Simulation summary

| compound | symmetry | system | functional | remark | result | measured |
|---|---|---|---|---|---|---|
| MgNiTi$_4$O$_8$ | F$\bar{4}$3m, no. 216 | - | rSCAN | - | density of states within about 0.4 eV of the Fermi energy 0.550 states/eV per atom | - |
| MoReTe$_4$ | P$\bar{6}$m2, no. 187 | - | r²SCAN | doubtful: it includes the strain energy of another functional's geometry | E$_f$ -0.04 eV atom⁻¹ | - |
| ordered Ge$_{0.25}$Si$_{0.75}$O$_2$ | C2/m, no. 12 | ε$_{biax}$ = +1% in the (100) plane, all other strains zero | HSE06@PBE | - | theoretical bandgap energy 5.23 eV | - |
| Er2Ni17B3 | R-3m | - | PBE | - | cell volume per atom 11.8 Å^3/atom | - |
| Ba2TiNbO6 | P4/mmm | - | PBE | - | density of states within about 0.2 eV of the Fermi energy 0.223 states/eV per atom | - |
| Sc6InN7 | C2/m | - | PBEsol | - | average In-site bond length (6 nearest neighbors) 2.306 Å | - |
| Pb$_2$ZrSnO$_6$ | Pmm2, no. 25 | - | PBEsol | doubtful: it includes the strain energy of another functional's geometry | E$_f$ -2.01 eV atom⁻¹ | - |
| Zr$_4$GeO$_{10}$ | Immm, no. 71 | - | SevenNet-l3i5 (machine-learned potential) | - | E$_f$ -2.80 eV atom⁻¹ | - |
| beta′-MoO$_3$ | - | - | rev-vdW-DF2 | - | cell volume per atom 13.1 Å^3/atom | volume 13.18 Å³/atom (diffraction) |
| HfTi$_2$NbSi$_4$ | Pmmm, no. 47 | - | r²SCAN | - | cell volume per atom 15.6 Å^3/atom | - |
| ordered Si$_{0.5}$Sn$_{0.5}$ | Imm2, no. 44 | +2.4% biaxial strain parallel to (001) | LDA | - | theoretical bandgap energy 0.00 eV | - |
| Mn$_2$PCl | P4mm, no. 99 | fixed Mn$_2$AsCl cell | TPSS | - | highest spin moment of any atom 3.657 μ_B | - |